crystal, symmetry, method, calculated minimum direct band gap [eV], experiment
Tl4I3Br, No. 229, HSE06 hybrid DFT, 2.24, -
Bi2IBr, No. 12, HSE06 hybrid DFT, 1.35, "BiBr0.5I0.5 (alloy, C2/m): band gap 0.1 eV (77 K, laser ARPES on cleaved)"
zircon-type YAsO4, I41/amd, r2SCAN meta-GGA, 4.87, -
Li2K2SiSe4, No. 21, HSE06 hybrid DFT, 3.06, -
Mo6HfNa8O24, No. 14, HSE06 hybrid DFT, 5.60, -
Cu2CsCl3, No. 63, HSE06 hybrid DFT, 3.44, "Cu2CsCl3 (Cmcm): optical gap 4.33 eV (film, 90 K, optical absorption)"
NbSnCl7, No. 8, HSE06 hybrid DFT, 2.56, -
MoTiK2O6, No. 160, HSE06 hybrid DFT, 3.23, -